Computed values

Crystal; Symmetry; Method; Remark; Result; measured
Y2CoTi2N5; Cm; r²SCAN; the magnetic order is undecided; "largest atomic moment 2.01 μB; magnetisation 0.11 T; size of the spin polarisation at Fermi level 30 %; lead of parallel spins over the best other order 0.0 meV per magnetic atom"; -
VAg2As2; P-4m2; r²SCAN+rVV10; the magnetic order is undecided; "largest atomic moment 1.40 μB; magnetisation 0.12 T; size of the spin polarisation at Fermi level 90 %; lead of parallel spins over the best other order 4 meV per magnetic atom"; -
CaCdVO3Te; P2_1; r²SCAN; the magnetic order is undecided; "largest atomic moment 0.73 μB; magnetisation 0.08 T; lead of parallel spins over the best other order 0.0 meV per magnetic atom"; -
ordered Sc0.75Ga0.25N; P3m1; r²SCAN; the magnetic order is undecided; "largest atomic moment 0.22 μB; magnetisation 0.01 T; size of the spin polarisation at Fermi level 44 %; lead of parallel spins over the best other order 0.0 meV per magnetic atom"; -
Mn3CoAlGe; P4mm; r²SCAN; -; "largest atomic moment 3.65 μB; magnetisation 1.74 T; size of the spin polarisation at Fermi level 4 %; lead of parallel spins over the best other order 32 meV per magnetic atom"; -
LaMnF6; P2_1/c; r²SCAN+U; -; "largest atomic moment 3.25 μB; magnetisation 0.00 T; lead of parallel spins over the best other order -17 meV per magnetic atom"; -
Mn3B7O13I; F-43c; r²SCAN+U; -; "largest atomic moment 4.21 μB; magnetisation 0.00 T; lead of parallel spins over the best other order -16 meV per magnetic atom"; -
Na2Be2Ni7ScAl12O36; Pm; r²SCAN; the magnetic order is undecided; "largest atomic moment 1.98 μB; magnetisation 0.06 T; lead of parallel spins over the best other order 0.0 meV per magnetic atom"; -
Ti2Ni3Bi3; P-31m; r²SCAN+rVV10; -; "largest atomic moment 0.23 μB; magnetisation 0.01 T; size of the spin polarisation at Fermi level 1 %"; -
Nb2MoO6; P2_1/c; r²SCAN; -; "largest atomic moment 1.03 μB; magnetisation 0.00 T; lead of parallel spins over the best other order -53.7 meV per magnetic atom"; -
Ti4Cr2InGe; P-4m2; r²SCAN; -; "largest atomic moment 3.23 μB; magnetisation 0.08 T; size of the spin polarisation at Fermi level 80 %"; -
BiCoMn2O6; P2/c; r²SCAN+U+rVV10; -; "largest atomic moment 3.38 μB; magnetisation 0.77 T; lead of parallel spins over the best other order -10 meV per magnetic atom"; -
Co8AlSi4; R-3m; r²SCAN; -; "largest atomic moment 1.92 μB; magnetisation 0.74 T; size of the spin polarisation at Fermi level 40 %; lead of parallel spins over the best other order 40 meV per magnetic atom"; -
DyMo2Fe10; Immm; r²SCAN; 4f moments left out; "largest atomic moment 2.94 μB; magnetisation 1.53 T; size of the spin polarisation at Fermi level 33 %; lead of parallel spins over the best other order 114 meV per magnetic atom"; DyMo2Fe10 (ThMn12 type, I4/mmm): saturation moment per atom = 0.338 μB (4.2 K)
La3Zr5Ta2; P4/mmm; r²SCAN; -; "largest atomic moment 0.20 μB; magnetisation 0.00 T; size of the spin polarisation at Fermi level 0.00 %; lead of parallel spins over the best other order -16 meV per magnetic atom"; -
Co3TeO5; I4/mmm; r²SCAN+U+rVV10; the magnetic order is undecided; "largest atomic moment 2.60 μB; magnetisation 0.00 T; size of the spin polarisation at Fermi level 0.00 %; lead of parallel spins over the best other order -21 meV per magnetic atom"; -
TiCoPd2; P4mm; GGA-PBEsol; the magnetic order is undecided; "largest atomic moment 1.31 μB; magnetisation 0.17 T; size of the spin polarisation at Fermi level 78 %; lead of parallel spins over the best other order 0.0 meV per magnetic atom"; -
InRhVO6; P-1; r²SCAN; the magnetic order is undecided; "largest atomic moment 0.42 μB; magnetisation 0.10 T; size of the spin polarisation at Fermi level 36 %; lead of parallel spins over the best other order 0.0 meV per magnetic atom"; -
Ge2IrO6; Pmn2_1; r²SCAN; -; "largest atomic moment 0.30 μB; magnetisation 0.00 T; size of the spin polarisation at Fermi level 0.00 %; lead of parallel spins over the best other order -8 meV per magnetic atom"; -
ZnFeAl2Te6; P2; r²SCAN+rVV10; -; "largest atomic moment 3.10 μB; lead of parallel spins over the best other order -64 meV per magnetic atom"; -
α-nickel(II) molybdate; -; r²SCAN+U; the magnetic order is undecided; "largest atomic moment 1.69 μB; magnetisation 0.32 T; lead of parallel spins over the best other order 0.0 meV per magnetic atom"; ordered moment = 1.62 μB (for Ni, 1.5 K, neutron powder diffraction)
iron tribromide; R-3c; r²SCAN+U+rVV10; -; "largest atomic moment 3.94 μB; magnetisation 0.00 T; lead of parallel spins over the best other order -128 meV per magnetic atom"; FeBr3 (R-3): ordered moment = 4.9 μB (single crystal, for Fe, 4.8 K, single-crystal neutron diffraction)
CoWO4(CO2); Pc; r²SCAN+U+rVV10; -; "largest atomic moment 2.60 μB; magnetisation 0.00 T; lead of parallel spins over the best other order -5 meV per magnetic atom"; -
Fe4CoNiPd2Al8; P4/mmm; r²SCAN+rVV10; -; "largest atomic moment 2.35 μB; magnetisation 0.13 T; size of the spin polarisation at Fermi level 7 %"; -
NiUO4; I4_1md; r²SCAN+U; -; "largest atomic moment 1.69 μB; magnetisation 0.00 T; lead of parallel spins over the best other order -3.2 meV per magnetic atom"; -
Cr2IrSe5; C2/m; r²SCAN+rVV10; -; "largest atomic moment 2.87 μB; magnetisation 0.40 T; size of the spin polarisation at Fermi level 15 %; lead of parallel spins over the best other order 7.5 meV per magnetic atom"; -
CrTiMoO6; P-42_1m; r²SCAN+U; -; "largest atomic moment 2.41 μB; magnetisation 0.00 T; lead of parallel spins over the best other order -1 meV per magnetic atom"; -
Cs3NaFe12O20; Fm-3; r²SCAN+U; -; "largest atomic moment 3.67 μB; magnetisation 0.00 T; lead of parallel spins over the best other order -285 meV per magnetic atom"; -
YBiIrO5; P2_1/c; r²SCAN+rVV10; the magnetic order is undecided; "largest atomic moment 0.23 μB; magnetisation 0.00 T; size of the spin polarisation at Fermi level 0.00 %; lead of parallel spins over the best other order -4 meV per magnetic atom"; -
Ca2MnTc3O9; Pnma; r²SCAN+U; -; "largest atomic moment 4.22 μB; magnetisation 0.00 T; lead of parallel spins over the best other order -189 meV per magnetic atom"; -
Mg6Ni3Fe2O12; P-3m1; r²SCAN+U; the magnetic order is undecided; "largest atomic moment 3.93 μB; magnetisation 0.14 T; lead of parallel spins over the best other order -66 meV per magnetic atom"; -
Nb2MnAl5; P4/nmm; r²SCAN; -; "largest atomic moment 3.65 μB; magnetisation 0.00 T; size of the spin polarisation at Fermi level 0.00 %; lead of parallel spins over the best other order -76 meV per magnetic atom"; -